When Mg4Ni5Sb4 (R3m) is calculated with r2SCAN (remark: metallic, and in good metals electrons carry most of the heat), the B/G is 1.98, the longitudinal wave velocity is 5.04 km s⁻¹, the transverse sound velocity is 2.77 km s⁻¹, the mean sound speed is 3.09 km s⁻¹, the Debye characteristic temperature is 357 K and the minimum lattice thermal conductivity κ_min is 0.89 W/m-K. We ran r2SCAN+U on VNa3F6 (P21/c) and found that its B/G is 2.01, its longitudinal wave velocity is 5.28 km s⁻¹, its transverse sound velocity is 2.89 km s⁻¹, its mean sound speed is 3.22 km s⁻¹, its Debye characteristic temperature is 415 K and its minimum lattice thermal conductivity κ_min is 1.2 W/m-K. When Sc3CSe (Cmcm) is calculated with r2SCAN, the B/G is 1.45, the longitudinal wave velocity is 6.53 km s⁻¹, the transverse sound velocity is 3.91 km s⁻¹, the mean sound speed is 4.33 km s⁻¹, the Debye characteristic temperature is 499 K and the minimum lattice thermal conductivity κ_min is 1.2 W/m-K. When CdSmCsSe3 (Cmcm) is calculated with r2SCAN+rVV10, the B/G is 1.53, the longitudinal wave velocity is 2.99 km s⁻¹, the transverse sound velocity is 1.77 km s⁻¹, the mean sound speed is 1.96 km s⁻¹, the Debye characteristic temperature is 184 K and the minimum lattice thermal conductivity κ_min is 0.36 W/m-K. We ran r2SCAN+rVV10 on Sn2CuAgTe4 (Fmm2) (remark: metallic, and in good metals electrons carry most of the heat) and found that its B/G is 2.40, its longitudinal wave velocity is 2.67 km s⁻¹, its transverse sound velocity is 1.38 km s⁻¹, its mean sound speed is 1.55 km s⁻¹, its Debye characteristic temperature is 147 K and its minimum lattice thermal conductivity κ_min is 0.31 W/m-K. When Zn3Sr2 (Cmcm) is calculated with r2SCAN (remark: metallic, and in good metals electrons carry most of the heat), the B/G is 2.66, the longitudinal wave velocity is 3.22 km s⁻¹, the transverse sound velocity is 1.61 km s⁻¹, the mean sound speed is 1.81 km s⁻¹, the Debye characteristic temperature is 178 K and the minimum lattice thermal conductivity κ_min is 0.39 W/m-K. When Ba2Zn4Ge3Bi (P-4m2) is calculated with r2SCAN (remark: metallic, and in good metals electrons carry most of the heat), the B/G is 1.88, the longitudinal wave velocity is 3.74 km s⁻¹, the transverse sound velocity is 2.08 km s⁻¹, the mean sound speed is 2.32 km s⁻¹, the Debye characteristic temperature is 242 K and the minimum lattice thermal conductivity κ_min is 0.54 W/m-K. We ran r2SCAN+rVV10 on ZnAg2Br4 (I-42m) and found that its B/G is 6.07, its longitudinal wave velocity is 2.04 km s⁻¹, its transverse sound velocity is 0.75 km s⁻¹, its mean sound speed is 0.85 km s⁻¹, its Debye characteristic temperature is 82 K and its minimum lattice thermal conductivity κ_min is 0.21 W/m-K. We ran r2SCAN on Pd9Zr2Ca (P4/mmm) (remark: metallic, and in good metals electrons carry most of the heat) and found that its B/G is 2.15, its longitudinal wave velocity is 4.94 km s⁻¹, its transverse sound velocity is 2.65 km s⁻¹, its mean sound speed is 2.96 km s⁻¹, its Debye characteristic temperature is 347 K and its minimum lattice thermal conductivity κ_min is 0.88 W/m-K. We ran r2SCAN on CoSi4 (P3121) (remark: metallic, and in good metals electrons carry most of the heat) and found that its B/G is 1.66, its longitudinal wave velocity is 7.60 km s⁻¹, its transverse sound velocity is 4.40 km s⁻¹, its mean sound speed is 4.88 km s⁻¹, its Debye characteristic temperature is 608 K and its minimum lattice thermal conductivity κ_min is 1.6 W/m-K. When Zn5Cu3 (P4/mmm) is calculated with r2SCAN (remark: metallic, and in good metals electrons carry most of the heat), the B/G is 3.30, the longitudinal wave velocity is 4.56 km s⁻¹, the transverse sound velocity is 2.12 km s⁻¹, the mean sound speed is 2.38 km s⁻¹, the Debye characteristic temperature is 304 K and the minimum lattice thermal conductivity κ_min is 0.89 W/m-K. When NbZr2Ge6 (C222) is calculated with r2SCAN (remark: metallic, and in good metals electrons carry most of the heat), the B/G is 1.29, the longitudinal wave velocity is 5.94 km s⁻¹, the transverse sound velocity is 3.66 km s⁻¹, the mean sound speed is 4.04 km s⁻¹, the Debye characteristic temperature is 464 K and the minimum lattice thermal conductivity κ_min is 1.1 W/m-K. When Cu3Ag2Au2 (C2/m) is calculated with r2SCAN (remark: metallic, and in good metals electrons carry most of the heat), the B/G is 4.46, the longitudinal wave velocity is 3.72 km s⁻¹, the transverse sound velocity is 1.54 km s⁻¹, the mean sound speed is 1.75 km s⁻¹, the Debye characteristic temperature is 211 K and the minimum lattice thermal conductivity κ_min is 0.62 W/m-K. We ran r2SCAN on Ba3In5 (Cmcm) (remark: metallic, and in good metals electrons carry most of the heat) and found that its B/G is 1.48, its longitudinal wave velocity is 3.22 km s⁻¹, its transverse sound velocity is 1.92 km s⁻¹, its mean sound speed is 2.12 km s⁻¹, its Debye characteristic temperature is 193 K and its minimum lattice thermal conductivity κ_min is 0.37 W/m-K. When CrSbS4 (C2/m) is calculated with r2SCAN+rVV10, the B/G is 1.51, the longitudinal wave velocity is 4.31 km s⁻¹, the transverse sound velocity is 2.56 km s⁻¹, the mean sound speed is 2.83 km s⁻¹, the Debye characteristic temperature is 305 K and the minimum lattice thermal conductivity κ_min is 0.69 W/m-K. When Mn3Sr2As2O2 (I4/mmm) is calculated with r2SCAN (remark: metallic, and in good metals electrons carry most of the heat), the B/G is 1.37, the longitudinal wave velocity is 5.03 km s⁻¹, the transverse sound velocity is 3.06 km s⁻¹, the mean sound speed is 3.38 km s⁻¹, the Debye characteristic temperature is 386 K and the minimum lattice thermal conductivity κ_min is 0.91 W/m-K. In the lab, it shows a Debye temperature of 263 K (polycrystal, calorimetric, T^3 term of heat capacity). When SnIn15O24 (R-3) is calculated with r2SCAN (remark: metallic, and in good metals electrons carry most of the heat), the B/G is 2.65, the longitudinal wave velocity is 5.97 km s⁻¹, the transverse sound velocity is 2.99 km s⁻¹, the mean sound speed is 3.35 km s⁻¹, the Debye characteristic temperature is 422 K and the minimum lattice thermal conductivity κ_min is 1.2 W/m-K. We ran r2SCAN+U on CrTi2O5 (P-1) and found that its B/G is 2.19, its longitudinal wave velocity is 8.55 km s⁻¹, its transverse sound velocity is 4.56 km s⁻¹, its mean sound speed is 5.09 km s⁻¹, its Debye characteristic temperature is 691 K and its minimum lattice thermal conductivity κ_min is 2.0 W/m-K. When AuPtZr4 (P4/mcc) is calculated with r2SCAN (remark: metallic, and in good metals electrons carry most of the heat), the B/G is 5.61, the longitudinal wave velocity is 4.08 km s⁻¹, the transverse sound velocity is 1.55 km s⁻¹, the mean sound speed is 1.75 km s⁻¹, the Debye characteristic temperature is 190 K and the minimum lattice thermal conductivity κ_min is 0.53 W/m-K. When Ta6LiO15 (Pmc21) is calculated with r2SCAN (remark: metallic, and in good metals electrons carry most of the heat), the B/G is 2.19, the longitudinal wave velocity is 6.15 km s⁻¹, the transverse sound velocity is 3.27 km s⁻¹, the mean sound speed is 3.66 km s⁻¹, the Debye characteristic temperature is 460 K and the minimum lattice thermal conductivity κ_min is 1.3 W/m-K. When Ca2ZnAl (Fm-3m) is calculated with r2SCAN (remark: metallic, and in good metals electrons carry most of the heat), the B/G is 1.61, the longitudinal wave velocity is 4.96 km s⁻¹, the transverse sound velocity is 2.89 km s⁻¹, the mean sound speed is 3.21 km s⁻¹, the Debye characteristic temperature is 326 K and the minimum lattice thermal conductivity κ_min is 0.69 W/m-K. When chiolite-type Cr3Na5F14 is calculated with r2SCAN+U, the B/G is 1.66, the longitudinal wave velocity is 5.09 km s⁻¹, the transverse sound velocity is 2.94 km s⁻¹, the mean sound speed is 3.27 km s⁻¹, the Debye characteristic temperature is 421 K and the minimum lattice thermal conductivity κ_min is 1.1 W/m-K. When ZnAuPdMg (F-43m) is calculated with r2SCAN (remark: metallic, and in good metals electrons carry most of the heat), the B/G is 4.62, the longitudinal wave velocity is 3.87 km s⁻¹, the transverse sound velocity is 1.59 km s⁻¹, the mean sound speed is 1.80 km s⁻¹, the Debye characteristic temperature is 214 K and the minimum lattice thermal conductivity κ_min is 0.63 W/m-K. When Cd2SO6H2 (C2/c) is calculated with r2SCAN, the B/G is 2.85, the longitudinal wave velocity is 4.87 km s⁻¹, the transverse sound velocity is 2.38 km s⁻¹, the mean sound speed is 2.68 km s⁻¹, the Debye characteristic temperature is 350 K and the minimum lattice thermal conductivity κ_min is 1.0 W/m-K. We ran r2SCAN on CoWP8 (P-31c) (remark: metallic, and in good metals electrons carry most of the heat) and found that its B/G is 1.25, its longitudinal wave velocity is 7.66 km s⁻¹, its transverse sound velocity is 4.77 km s⁻¹, its mean sound speed is 5.25 km s⁻¹, its Debye characteristic temperature is 642 K and its minimum lattice thermal conductivity κ_min is 1.6 W/m-K. When Y2Au4GaAl3 (P-4m2) is calculated with r2SCAN (remark: metallic, and in good metals electrons carry most of the heat), the B/G is 3.00, the longitudinal wave velocity is 4.13 km s⁻¹, the transverse sound velocity is 1.98 km s⁻¹, the mean sound speed is 2.23 km s⁻¹, the Debye characteristic temperature is 247 K and the minimum lattice thermal conductivity κ_min is 0.62 W/m-K. We ran r2SCAN on ScBiBa2O6 (Fm-3m) and found that its B/G is 1.56, its longitudinal wave velocity is 6.03 km s⁻¹, its transverse sound velocity is 3.55 km s⁻¹, its mean sound speed is 3.93 km s⁻¹, its Debye characteristic temperature is 477 K and its minimum lattice thermal conductivity κ_min is 1.2 W/m-K. When Al8Mn4Gd (I4/mmm) is calculated with r2SCAN (remark: metallic, and in good metals electrons carry most of the heat), the B/G is 1.24, the longitudinal wave velocity is 6.48 km s⁻¹, the transverse sound velocity is 4.04 km s⁻¹, the mean sound speed is 4.45 km s⁻¹, the Debye characteristic temperature is 529 K and the minimum lattice thermal conductivity κ_min is 1.3 W/m-K. When In4SbSe3 (I4/mmm) is calculated with r2SCAN+rVV10 (remark: metallic, and in good metals electrons carry most of the heat), the B/G is 2.31, the longitudinal wave velocity is 3.79 km s⁻¹, the transverse sound velocity is 1.99 km s⁻¹, the mean sound speed is 2.22 km s⁻¹, the Debye characteristic temperature is 225 K and the minimum lattice thermal conductivity κ_min is 0.50 W/m-K. We ran r2SCAN on Zn7Pd2Ca3 (R-3m) (remark: metallic, and in good metals electrons carry most of the heat) and found that its B/G is 2.47, its longitudinal wave velocity is 4.20 km s⁻¹, its transverse sound velocity is 2.15 km s⁻¹, its mean sound speed is 2.41 km s⁻¹, its Debye characteristic temperature is 272 K and its minimum lattice thermal conductivity κ_min is 0.68 W/m-K. When RuMnCaP2 (I-4m2) is calculated with r2SCAN (remark: metallic, and in good metals electrons carry most of the heat), the B/G is 1.36, the longitudinal wave velocity is 6.17 km s⁻¹, the transverse sound velocity is 3.76 km s⁻¹, the mean sound speed is 4.15 km s⁻¹, the Debye characteristic temperature is 494 K and the minimum lattice thermal conductivity κ_min is 1.2 W/m-K. When Sc2S3 (R-3c) is calculated with r2SCAN, the B/G is 2.26, the longitudinal wave velocity is 6.92 km s⁻¹, the transverse sound velocity is 3.65 km s⁻¹, the mean sound speed is 4.08 km s⁻¹, the Debye characteristic temperature is 439 K and the minimum lattice thermal conductivity κ_min is 1.0 W/m-K.